First-principles data

When Ba2SeH2 (space group I4/mmm, No. 139) (uniaxial strain ∥ [100]: +0.8%) is calculated with GGA-PBEsol, the volume is 23.3 Å³ per atom.

When HfMn2P2 (space group I4/mmm, No. 139) is calculated with optPBE-vdW, the volume is 13.3 Å³ per atom.

We ran PET-MAD-S 1.6 (machine-learned potential) on Cs2TaBr6 (space group Fm-3m) and found that its volume is 34.9 Å³ per atom.

We ran GGA-PBEsol on monoclinic Ba2BiSbO6 and found that its volume is 15.6 Å³ per atom. In the lab, it shows a volume of 15.54 Å³/atom (diffraction).

We ran SevenNet-0 (machine-learned potential) on ZrNi2Ge (space group P63/mmc) (+2.4% biaxial strain in the (0001) plane) and found that its volume is 15.0 Å³ per atom.

We ran OFR2 on TiMoGe (space group Pnma) (at 2.5 GPa) and found that its volume is 15.4 Å³ per atom.

We ran r2SCAN+rVV10 on W4Ta3ReSn4 (space group Amm2, No. 38) and found that its volume is 19.2 Å³ per atom.

When Cs2MgSnTe4 (space group I-42m, No. 121) is calculated with B1WC, the volume is 37.7 Å³ per atom.

When BaGa4O7 (space group Pmn21, No. 31) ((001)-plane biaxial strain: +1%) is calculated with HSE06, the volume is 15.1 Å³ per atom.

When Sc2Se2Te (space group Immm, No. 71) ((001)-plane biaxial strain: -0.5%) is calculated with LDA, the volume is 24.9 Å³ per atom.

When Sc3Cd2In (space group P4/mmm, No. 123) is calculated with BEEF-vdW, the volume is 22.6 Å³ per atom.

We ran r²SCAN on InGaS3 (space group P61, No. 169) and found that its volume is 23.9 Å³ per atom.

We ran HSE06+D3 on C2H7NS (space group Cc) and found that its volume is 9.4 Å³ per atom. Measurements on it find a volume of 9.54 Å³/atom (193 K, diffraction).

We ran optB88-vdW on Zr3Co2Cu (space group Cmmm, No. 65) and found that its volume is 16.2 Å³ per atom.

We ran GGA-PBEsol on Be2SnGePAs3 (space group P1, No. 1) and found that its volume is 20.2 Å³ per atom.

When Ge2H6O2S (space group Cmcm) is calculated with HSE06+D3, the volume is 14.4 Å³ per atom.

We ran vdW-DF2 on AgInS2 (space group R-3m) (at 16 GPa) and found that its volume is 18.7 Å³ per atom. Experiment gives AgInS2 (R-3m) at ambient pressure a volume of 19.76 Å³/atom (diffraction).

We ran r²SCAN on Ba3GeO (space group Pm-3m) and found that its volume is 30.9 Å³ per atom.

We ran MACE-MPA-0 (machine-learned potential) on Ta3Ag (space group Cmmm, No. 65) (at 8 GPa) and found that its volume is 17.3 Å³ per atom.

When Cs4Ag2AsSb (space group Amm2, No. 38) is calculated with HSE06, the volume is 40.5 Å³ per atom.

When Ni2Pd4Ge3 (space group Amm2, No. 38) ((001)-plane biaxial strain: +2%) is calculated with MACE-MPA-0 (machine-learned potential), the volume is 14.7 Å³ per atom.

When ZrNi2Sb (space group P63/mmc) is calculated with r2SCAN+rVV10, the volume is 15.6 Å³ per atom.

When Zn2CdS3 (space group Cmc21, No. 36) is calculated with r²SCAN, the volume is 21.4 Å³ per atom.

When YAlO3 (space group Pnma, No. 62) is calculated with GGA-PBEsol, the volume is 10.1 Å³ per atom. In the lab, YAlO3 (P63/mmc) shows a volume of 12.34 Å³/atom (diffraction).

When TiNb2Mn3 (space group P4/mmm, No. 123) (uniaxial strain ∥ [001]: +1.2%) is calculated with GGA-PBEsol, the volume is 13.6 Å³ per atom.

When C3H3N7O3 (space group P-1) (+1.6% biaxial strain in the (100) plane) is calculated with HSE06+D3, the volume is 11.3 Å³ per atom. Experimentally, unstrained C3H3N7O3 (P-1) has a volume of 10.86 Å³/atom (150 K, diffraction).

We ran rev-vdW-DF2 on Sn5Ge3O8 (space group P4mm, No. 99) ((001)-plane biaxial strain: +1.2%) and found that its volume is 16.8 Å³ per atom.

When MgRuCuZn (space group Pmmm) (+1.2% biaxial strain in the (001) plane) is calculated with PET-MAD-S 1.6 (machine-learned potential), the volume is 13.8 Å³ per atom.

When Bi5CN4 (space group I4/m, No. 87) is calculated with PET-OMAD-S (machine-learned potential), the volume is 17.2 Å³ per atom.

When AgInSn (space group C2/m, No. 12) is calculated with GGA-PBEsol, the volume is 24.1 Å³ per atom.

We ran MACE-MPA-0 (machine-learned potential) on Cs4TaNb3N8 (space group P-4) and found that its volume is 21.7 Å³ per atom.

We ran WC on LuScTl2Se4 (space group P2/m, No. 10) and found that its volume is 26.3 Å³ per atom.